Computed values

## Mg₅S₃SeTe (Imm2)
DFT (r2SCAN) results
remark: without LO-TO splitting
highest Γ-point phonon frequency: 381 cm-1

## chalcopyrite CuBSe₂, under biaxial strain of +1% in the (001) plane
DFT (r2SCAN) results
remark: without LO-TO splitting
highest Γ-point phonon frequency: 575 cm-1

## Sn₃Si₆C (Imm2)
DFT-PBEsol results
remark: without LO-TO splitting
highest Γ-point phonon frequency: 485 cm-1

## RbScO₂ (P4/nmm)
DFT (r2SCAN) results
remark: without LO-TO splitting
highest Γ-point phonon frequency: 773 cm-1

## ZnO (P6₃mc), +1% biaxial strain parallel to (112̄0), zero out-of-plane strain
DFT-PBEsol results
remark: without LO-TO splitting
highest Γ-point phonon frequency: 529 cm-1

## VO₂At (Cmcm), keeping the TaO₂At lattice
rVV10 results
remark: without LO-TO splitting
highest Γ-point phonon frequency: 593 cm-1

## LuHOSe (P2₁/m)
DFT-PBEsol results
remark: without LO-TO splitting
highest Γ-point phonon frequency: 3432 cm-1

## 1T-HfS₂ (P3̄m1), under 8 GPa
DFT (LDA) results
remark: without LO-TO splitting
highest Γ-point phonon frequency: 374 cm-1
experiment: HfS2 (P-3m1) at ambient pressure: highest zone-centre phonon 338 cm⁻¹ (Raman at room temperature)

## CaZrBi₂ (R3̄m), +1.2% [11̄00] uniaxial strain
DFT (r2SCAN) results
remark: without LO-TO splitting
highest Γ-point phonon frequency: 180 cm-1

## MoPt₂Au₂ (P3̄m1), +1% [11̄00] uniaxial strain
DFT-PBEsol results
remark: without LO-TO splitting
highest Γ-point phonon frequency: 232 cm-1

## NaO₃ (Imm2)
hybrid DFT (HSE06) results
remark: without LO-TO splitting
highest Γ-point phonon frequency: 1151 cm-1

## TaAlAg₄ (F4̄3m)
hybrid DFT (HSE06) results
remark: without LO-TO splitting
highest Γ-point phonon frequency: 304 cm-1

## B₃N₂P (I4̄m2), under 9 GPa
GFN1-xTB (tight binding) results
remark: without LO-TO splitting
highest Γ-point phonon frequency: 1019 cm-1

## Li₂GaAlO₄ (I4̄)
DFT-PBEsol results
remark: without LO-TO splitting
highest Γ-point phonon frequency: 712 cm-1

## NaO (P6̄2m)
DFT-PBEsol results
remark: without LO-TO splitting
highest Γ-point phonon frequency: 864 cm-1
experiment: highest zone-centre phonon 793 cm⁻¹ (powder, Raman spectroscopy)

## HfTiFe₄ (F4̄3m)
DFT (r2SCAN) results
remark: doubtful; without LO-TO splitting
highest Γ-point phonon frequency: 379 cm-1

## Cu2Sb-type MnAlGe (P4/nmm)
MACE-MPA-0 (machine-learned potential) results
remark: without LO-TO splitting
highest Γ-point phonon frequency: 297 cm-1

## A15 Ta3Au (Pm-3n)
PET-OMAD-S (machine-learned potential) results
remark: without LO-TO splitting
highest Γ-point phonon frequency: 231 cm-1

## Ta₄Ti₂C₃ (P3m1)
PET-OMAD-S (machine-learned potential) results
remark: without LO-TO splitting
highest Γ-point phonon frequency: 664 cm-1

## TiPdNiAl (F4̄3m)
DFT (LDA) results
remark: without LO-TO splitting
highest Γ-point phonon frequency: 303 cm-1

## Nb₂Ta₂GeSi (P4mm)
BEEF-vdW results
remark: without LO-TO splitting
highest Γ-point phonon frequency: 373 cm-1

## K₂PbGeBr₆ (R3), under 3 GPa
DFT-PBEsol results
remark: without LO-TO splitting
highest Γ-point phonon frequency: 178 cm-1

## Ti₂PdAg (P4/mmm)
DFT-PBEsol results
remark: without LO-TO splitting
highest Γ-point phonon frequency: 236 cm-1

## ZrSi₃Ge₄ (R3m)
DFT (r2SCAN) results
remark: without LO-TO splitting
highest Γ-point phonon frequency: 394 cm-1

## K₂PbI₄ (C2/m)
DFT-PBEsol results
remark: without LO-TO splitting
highest Γ-point phonon frequency: 115 cm-1

## GeO₂ (Ibam), under 6 GPa
rVV10 results
remark: doubtful: it relaxed to a cell whose proportions differ from the given one's by over 8%; without LO-TO splitting
highest Γ-point phonon frequency: 760 cm-1
experiment: GeO2 (rutile, P42/mnm) at ambient pressure: highest zone-centre phonon 870 cm⁻¹ (B2g Raman)

## Cd₃MgSe₄ (I4̄2m)
PET-OMAD-S (machine-learned potential) results
remark: without LO-TO splitting
highest Γ-point phonon frequency: 273 cm-1

## RhSn₂ (I4/mcm)
vdW-DF-cx results
remark: without LO-TO splitting
highest Γ-point phonon frequency: 226 cm-1

## VNb₅ (Cmmm), under 7.5 GPa
DFT-PBEsol results
remark: without LO-TO splitting
highest Γ-point phonon frequency: 247 cm-1

## ZrAgAl (P6̄m2), +0.75% [0001] uniaxial strain
DFT (r2SCAN) results
remark: without LO-TO splitting
highest Γ-point phonon frequency: 312 cm-1

## Pb5SnS5Se (P3m1), +2.4% biaxial strain in the (0001) plane
PET-MAD-S 1.6 (machine-learned potential) results
remark: without LO-TO splitting
highest Γ-point phonon frequency: 237 cm-1

## CsRbBr₂F₂ (I4mm), under 3 GPa
DFT-PBEsol results
remark: without LO-TO splitting
highest Γ-point phonon frequency: 313 cm-1